Simulation summary

Crystal	Symmetry	Method	Result	measured
Heusler Pd<sub>2</sub>HfIn	-	PBE+D3	lattice constant a 6.525 Å	a = 6.53 Å (polycrystal, powder XRD)
ferric oxychloride	Pmmn, orthorhombic	vdW-DF-cx	isotropic shear modulus 21.6 GPa; isotropic Young's modulus 52.9 GPa; isotropic Poisson's ratio 0.224; elastic constant C11 126 GPa; elastic constant C12 48.9 GPa; elastic constant C13 9.7 GPa	-